DFT results

Compound & Symmetry & Case & experiment & Theory & Remark & Result \\
\hline
Cs$_{2}$SeF$_{4}$Cl$_{2}$ (1 0 1) & I4/m & 11.6 Å film & - & HISS+SOC & - & theoretical energy band gap 4.4 eV \\
Hf$_{2}$Zr$_{10}$AlGaSb$_{4}$ & Imm2 & - & - & HSE12 & - & D(E) averaged from about 0.4 eV below to about 0.4 eV above E$_{F}$ 0.273 states/eV per atom \\
hexagonal InGaO$_{3}$ & - & Rh-for-In substitution (RhIn), 1 in 6 & undoped InGaO3 (β-Ga2O3 type, C2/m): band gap 3.3 eV (approximate) & TPSS & doubtful & theoretical widest band gap in the vicinity of the Fermi level 0.664 eV \\
Ru$_{2}$Co$_{7}$Cu$_{7}$ & P3m1 & Fe-for-Co substitution (FeCo) (site 6 of 7), 14.3% Fe & - & TASK & - & D(E) averaged from about 0.4 eV below to about 0.4 eV above E$_{F}$ 0.634 states/eV per atom; spin polarisation near the Fermi level -41.57 %; total spin magnetic moment of the cell 14.1 μ_B; maximum local spin moment 3.055 μ_B \\
Cd2Al3InO8 & R-3m & - & - & DFT-PBEsol & - & static relative permittivity 10 \\
Co$_{3}$CuS$_{8}$ & R$\bar{3}$ & Ir-for-Co substitution (IrCo), 1 in 6 & - & DFT-PBEsol & - & lattice parameter along the a axis 7.790 Å; cell parameter along the c axis 9.535 Å; doped-site bond distance d$_{avg}$, averaged over the 6 nearest neighbours 2.346 Å; relative change in volume per atom 2.533 % \\
Nb$_{2}$WSi$_{2}$ (1 0 1) & P4/mbm & 9.3 Å film & - & r2SCAN+SOC & - & theoretical energy band gap 0.0 eV \\
Zr$_{3}$TiO$_{8}$ & I$\bar{4}$2m & neutral Zr-site vacancy (VZr) (8-fold site), 24-atom cell, from the pure elements & - & DFT-PBEsol & doubtful: the cell isn't fully relaxed & formation energy E$_{f}$ 16.6 eV \\
HgBiAs & P3m1 & - & - & DFT-r2SCAN & - & D(E) averaged from about 0.4 eV below to about 0.4 eV above E$_{F}$ 0.225 states/eV per atom \\
quaternary Heusler MnRhCoSn (1 1 0) & - & 6.4 Å film & - & DFT-HSE06 & - & D(E) averaged from about 0.2 eV below to about 0.2 eV above E$_{F}$ 0.423 states/eV per atom; spin polarisation near the Fermi level 4.60 %; maximum local spin moment 4.300 μ_B \\
Sr2ZnO2I2 & - & N substituting for O in a sheet, 1 in 8 & - & HSEsol & - & ionization potential (IP) 6.0 eV \\
LaPO4 & P21/c & neutral O vacancy (site 3 of 4), 24-atom cell, from the pure elements & - & MACE-MPA-0+D3(BJ) (machine-learned potential) & - & formation energy E$_{f}$ 5.1 eV \\
Ba$_{4}$Pd$_{3}$ & I$\bar{4}$3d & neutral Pd-site vacancy (VPd), 28-atom cell, Ba-rich & - & r2SCAN+SOC & doubtful: it includes the strain energy of another functional's geometry & formation energy E$_{f}$ -0.2 eV \\
Ir4CoAl5 & P4/mmm & Fe substituting for Co, 1 in 4 & - & PBEsol+DMFT & - & highest long-lived on-site d-electron moment in the paramagnetic (PM) phase 0.295 μ_B; largest unscreened (instantaneous) d-shell local moment 1.593 μ_B \\
ScHf$_{2}$NiCu$_{2}$Al$_{3}$ (0 1 0) & Amm2 & 11.1 Å film & - & DFT-HSE06 & - & D(E) averaged from about 0.2 eV below to about 0.2 eV above E$_{F}$ 0.468 states/eV per atom \\
TaMoRh$_{3}$Co$_{3}$ & P$\bar{6}$m2 & neutral antisite Mo on the Co sublattice (MoCo), 24-atom cell, from the pure elements & - & r2SCAN+rVV10 & - & formation energy E$_{f}$ 0.7 eV \\
CaNi$_{2}$O$_{5}$ (1 0 0) & Pmmn & 5.4 Å film & - & vdW-DF2 & - & maximum local spin moment 0.686 μ_B \\
RbNiBr3 & P63/mmc & (10-10) surface, 18.8 Å film & - & optPBE-vdW & not the ground state & magnetization M 0.4 μB/atom \\
Mg$_{4}$STe$_{3}$ & Pmn2$_{1}$ & Ga-for-Mg substitution (GaMg) (site 3 of 3), 1 in 16 & - & DFT-PBEsol & - & total spin magnetic moment of the cell 0.926 μ_B; maximum local spin moment 0.202 μ_B \\
K$_{2}$ZrCl$_{4}$Br$_{2}$ & I4/m & - & - & MACE-MPA-0 (machine-learned potential) & - & volume 33 Å^3/atom \\
Rb$_{2}$LiVO$_{4}$ & Cmc2$_{1}$ & - & band gap 3.8 eV (orthorhombic Cmc21, powder, UV-vis-NIR diffuse reflectance) & DD-RSH-CAM & - & theoretical widest band gap in the vicinity of the Fermi level 8.312 eV; theoretical energy gap between occupied and unoccupied states 8.312 eV \\
LaO$_{2}$ (0 1 0) & C2/m & 8.2 Å film & - & MVS & - & E$_{vac}$ − E$_{CBM}$ 0.5 eV \\
Th2S2SeH2 & - & Bi substituting for Se in a sheet, 1 in 4 & - & HSE12 & - & E$_{vac}$ − E$_{CBM}$ 6.5 eV \\
TiCuAl (11$\bar{2}$0) & P$\bar{6}$m2 & 10.5 Å film & - & HSEsol & - & electron work function 4.5 eV \\
LaCoSb$_{2}$ & P4/nmm & neutral antisite La on the Co sublattice (LaCo), 32-atom cell & - & DFT-r2SCAN & doubtful & total spin magnetic moment of the cell 10.08 μ_B \\
BaMnN$_{3}$ (1 0 0) & Cmcm & 6.2 Å film & - & DFT-PBEsol & doubtful: the cells may differ in a second way, such as a distortion that only some of them made, so their differences needn't come from the stated change & electron work function 3.4 eV \\
delta-Pd$_{2}$Al$_{3}$ & - & Ti-for-Pd substitution (TiPd), 1 in 18 & - & DFT-r2SCAN & - & ΔE$_{sub}$ 3.0 eV \\
Fe3Co4 & - & (001) film, about 10 Å thick ({100} on the underlying cubic axes), with Ni for the outermost Co & - & DFT-PBEsol & - & magnetization M 1.9 μB/atom \\
Bi$_{2}$SSe$_{2}$ & R3m & two-dimensional (2D) nanosheet, 1 layer & - & rVV10 & - & electron effective mass m* 0.11 mₑ \\
V$_{4}$GaC$_{2}$ & Cmcm & In-for-Ga substitution (In$_\text{Ga}$), 1 in 6 & - & r2SCAN+SOC & - & D(E) averaged from about 0.4 eV below to about 0.4 eV above E$_{F}$ 0.613 states/eV per atom \\
tetragonal iron disilicide & - & Re-for-Si substitution (ReSi), 1 in 16 & - & DFT-r2SCAN & - & lattice parameter along the a axis 2.670 Å; cell parameter along the c axis 5.212 Å; doped-site bond distance d$_{avg}$, averaged over the 5 nearest neighbours 2.492 Å; relative change in volume per atom 1.248 % \\
B2 ScPt & Pm-3m & - & band gap 0 eV (CsCl type, a metal, no gap) & HSE12 & - & theoretical energy band gap 0.0 eV \\